Simulation summary

LaYAl2O6 in R32, rhombohedral, under uniaxial strain of +1% in the [0001] direction; r²SCAN; theoretical band gap 5.04 eV
YIn2Ga9N12 in P1, +3% biaxial strain in the (010) plane; GGA-PBE (remark: doubtful); harmonic average of the effective mass of holes over crystal directions 0.327 m0
Hf6TaC7 in R-3m, rhombohedral; GGA-PBE; atomic volume 12.3 Å^3/atom
TaN in P-62m; GGA-PBEsol; lattice parameter a 5.185 Å; cell parameter along the c axis 2.897 Å; density 14.40 g cm⁻³; ⟨dNN⟩ 2.078 Å; shortest bond length from Ta to its first coordination sphere 2.039 Å; maximum first-shell bond length around tantalum 2.155 Å; vs expt.: a = 5.191, c = 2.906 Å (ε, hexagonal), density 14.36 g/cm³ (hexagonal, theoretical density)
ordered Ge0.5Si0.5O2 in P-421m, tetragonal, under uniaxial strain of +1.5% in the [001] direction; rigid-ion Morse (force field); atomic volume 8.9 Å^3/atom
PdNiGe2 in P21/m, monoclinic, biaxially strained by +3% in the (010) plane; GGA-PBEsol; atomic volume 14.6 Å^3/atom
MnFeSeTe in Pmm2; rev-vdW-DF2; net magnetization 0.91 μ_B/atom
Ta3SbN4O4 in Cm; r²SCAN (remark: doubtful); electron effective mass 0.95 m0
CdIn2SiO6 in P4/mmm, tetragonal, P = 16 GPa; GGA-PBE; density of states within about 0.2 eV of the Fermi energy 0.205 states/eV per atom
manganese sulfide (MnS) in P63/mmc, hexagonal; revPBE (remark: not the ground state; doubtful: it relaxed to a cell whose proportions differ from the given one's by over 8%); atomic volume 17.4 Å^3/atom; vs expt.: MnS (F-43m): volume 21.95 Å³/atom (diffraction)
cubic Laves phase HfV2; GGA-PBEsol; atomic volume 15.7 Å^3/atom; vs expt.: volume 16.54 Å³/atom (diffraction)
Pd2CuIn in P-6m2, hexagonal, P = 4 GPa; LDA; theoretical band gap 0.00 eV
PtCu3Al6 in Pm, monoclinic, +2% strain along the [001] axis, no transverse cell relaxation; PET-MAD-S 1.6 (machine-learned potential); strain energy per atom 3.932 meV/atom; uniaxial tensile stress (negative in compression) 4.144 GPa
Ba2ScNbO6 in Pmm2, orthorhombic; CHGNet 0.3.0 (machine-learned potential); atomic volume 14.6 Å^3/atom
CuCo2Ge2 in Pmma, orthorhombic, biaxially strained by +1.6% in the (100) plane, cell otherwise fixed; GGA-PBE; density of states within about 0.2 eV of the Fermi energy 0.585 states/eV per atom; DOS spin polarization near EF -10.37 %; maximum local spin moment 0.430 μ_B; strain energy per atom 7.532 meV/atom; average in-plane normal stress (+ tensile, − compressive) 5.596 GPa
ordered Hg0.5Zn0.5Te in P3m1, trigonal; GGA-PBE; atomic volume 33.1 Å^3/atom
Ba2TiZrO6 in P4/mmm, tetragonal; GGA-PBEsol; electron effective mass 0.59 m0
HfSnSi2O8 in I-4m2; PBE0@PBE; theoretical band gap 5.14 eV
cubic copper chromite; rSCAN; net magnetization 0.71 μ_B/atom; vs expt.: CuCr2O4 (spinel): saturation moment per atom 0.1 μB (4.2 K, at 7.4 kG)
HfZr6CN6 in Cm, +1.5% biaxial strain in the (100) plane; LDA; lattice parameter a 10.07 Å; lattice parameter b 4.601 Å; cell parameter along the c axis 7.288 Å; density 8.159 g cm⁻³; ⟨dNN⟩ 2.251 Å; shortest bond length from Hf to its first coordination sphere 2.222 Å
Ta2V2CN3 in C2/m, on the lattice of Ta2Nb2CN3; GGA-PBEsol; density of states within about 0.2 eV of the Fermi energy 0.506 states/eV per atom
BiAuPdSn in P3m1; r²SCAN; atomic volume 23.0 Å^3/atom
PbCaTi2O6 in Cmcm; GGA-PBEsol; density 6.289 g cm⁻³; ⟨dNN⟩ 2.068 Å; lattice parameter a 7.713 Å; lattice parameter b 7.775 Å; cell parameter along the c axis 7.731 Å; avg. NN distance at the Pb site (10 neighbors) 2.684 Å
LaYGa2O6 in R32, rhombohedral; SCAN; electron effective mass 0.49 m0